First-principles data

compound  symmetry  case  functional  remark  result  experiment
InVO4-III  -  -0.8% uniaxial deformation along [100]  LDA  -  average volume per atom 13 Å^3/atom  unstrained InVO4 (Cmcm): volume 13.53 Å³/atom (diffraction)
GeHgSeTe  P-6m2  -  r2SCAN+rVV10  without LO-TO splitting  ω_max(Γ) 168 cm⁻¹  -